{"formula": "rhombohedral Sc2SeTe", "sg": "R-3m", "xc": "MACE-MPA-0 (machine-learned potential)", "volume [Å³/atom]": 23.1}
{"formula": "monoclinic Mo5Al", "sg": "P2/m", "xc": "LDA", "volume [Å³/atom]": 15.0}
{"formula": "tetragonal CuAu5Ga2", "sg": "I4/mmm", "xc": "HSE03", "calculated band gap [eV]": 0.00}
{"formula": "trigonal BeCd2S3", "sg": "P-3m1", "xc": "N12-SX", "volume [Å³/atom]": 17.3}
{"formula": "monoclinic SiO2 (silica)", "sg": "C2", "case": "under uniaxial strain of +0.75% in the [100] direction", "xc": "non-SCC DFTB (tight binding)", "energy relative to the unstrained cell [meV/atom]": 0.174, "uniaxial stress, positive in tension [GPa]": 0.464}
{"formula": "monoclinic Sn5GeS2Se2Te2", "sg": "Cm", "xc": "MACE-MPA-0 (machine-learned potential)", "highest zone-centre vibration of the computed cell [cm⁻¹]": 201.8}
{"formula": "orthorhombic TaPd2", "sg": "Immm", "xc": "LDA", "volume [Å³/atom]": 15.0, "observed": "volume = 15.36 Å³/atom (diffraction)"}
{"formula": "tetragonal Sr2PdCuN", "sg": "P4/mmm", "xc": "HSE12", "volume [Å³/atom]": 21.0}
{"formula": "monoclinic Lu6In3PN2", "sg": "C2/m", "xc": "PET-OMat-S (machine-learned potential)", "shear modulus (Hill average) [GPa]": 51.03, "Young's modulus (Hill average) [GPa]": 125.5, "Poisson's ratio (Hill average)": 0.230, "longitudinal speed of sound in a polycrystal [km/s]": 3.917, "transverse speed of sound in a polycrystal [km/s]": 2.319, "elastic Debye temperature [K]": 276.4}
{"formula": "CdSe", "sg": "P3221", "xc": "r2SCAN+D3(BJ)", "density [g/cm³]": 6.547, "mean distance to the nearest neighbour [Å]": 2.630, "lattice constant a [Å]": 4.130, "lattice constant c [Å]": 9.859, "mean distance from the Cd site to its 2 nearest neighbours [Å]": 2.630, "observed": "CdSe (cadmoselite, wurtzite type, P63mc): density = 5.66 g/cm³ (X-ray density)"}
{"formula": "Pt5InAl4", "sg": "P4/mmm", "xc": "HSE06", "lowest optical phonon at the zone centre (negative if imaginary) [cm⁻¹]": 18.47}
{"formula": "rhombohedral InGaN2", "sg": "R-3m", "case": "+1.6% equibiaxial strain in (10-10), other strain components zero", "xc": "N12", "energy relative to the unstrained cell [meV/atom]": 6.606, "mean in-plane stress, positive in tension [GPa]": 6.593}